α-Sn [Fd-3m], +2.4% biaxial strain in the (111) plane / GGA-PBE / DOS near E$_{F}$ (about ±0.2 eV): 0.106 states/eV per atom / elastic strain energy: 8.230 meV/atom / average in-plane stress (tensile positive): 1.684 GPa
zinc-blende cadmium(II) telluride [F$\bar{4}$3m], +0.5% biaxial strain in the (001) plane / RPBE / hole effective mass m$_{h}$* harmonically averaged over directions: 0.162 m0 [measured: unstrained CdTe (zincblende, F-43m): hole mass 0.63 m_e (300 K)]
WC-type NbN [P-6m2], +1% uniaxial strain along [11-20] / r²SCAN / volume: 10.9 Å^3/atom [measured: unstrained NbN (P-6m2): volume 10.44 Å³/atom (diffraction)]
O3-NaRhO$_{2}$, -4.5% biaxial strain in the (0001) plane / WC / volume: 10.3 Å^3/atom [measured: unstrained NaRhO2 (R-3m): volume 10.75 Å³/atom (diffraction)]
C15 LuNi$_{2}$ / r²SCAN / room-temperature resistivity: 23.1 μΩ·cm
calcium molybdenum arsenide CaMo$_{2}$As$_{2}$ [I4/mmm] / vdW-DF / DOS near E$_{F}$ (about ±0.2 eV): 0.702 states/eV per atom
zirconium tungsten nitride ZrWN [P3m1] / MACE-MPA-0 (machine-learned potential) / volume: 13.8 Å^3/atom
NaSbF$_{6}$ (sodium antimony hexafluoride) [Fm$\bar{3}$m], +1.5% uniaxial strain along [111] / GGA-PBEsol (remark: without LO-TO splitting) / maximum zone-center phonon frequency (no LO-TO splitting): 627 cm^-1
tungsten molybdenum nitride WMoN [R3m], on the lattice of TaMoN / GGA-PBEsol / bulk resistivity × MFP, basal plane: 9.446 10⁻¹⁶ Ω m² / c-axis resistivity scaling figure of merit (ρ$_{0λ}$): 13.93 10⁻¹⁶ Ω m²
fluorite-type lanthanum dihydride [Fm$\bar{3}$m] / r²SCAN / min. optical phonon freq. at Γ (imag. as negative): 808.6 cm^-1 / λ$_{ep}$: 0.259 / electron MFP at 300 K: 8.141 nm
CdZnS2 [P-4m2] / MS2 / calculated direct band gap: 1.786 eV
β-brass (CuZn) / r²SCAN / room-temperature resistivity: 4.0 μΩ·cm [measured: resistivity 5 μΩ cm]